DFT results

compound  space group  theory  lattice constant a [Å]  lattice constant b [Å]  lattice constant c [Å]  density [g/cm³]  mean distance to the nearest neighbour [Å]  shortest distance from Ga to its first shell of neighbours [Å]  experiment
Ba2YGaTe5  Cmc2_1  DFT (LDA)  4.418  19.81  13.74  5.917  2.908  2.575  a = 4.441, b = 20.035, c = 14.053 Å (153 K, diffraction, on the paper's own axes)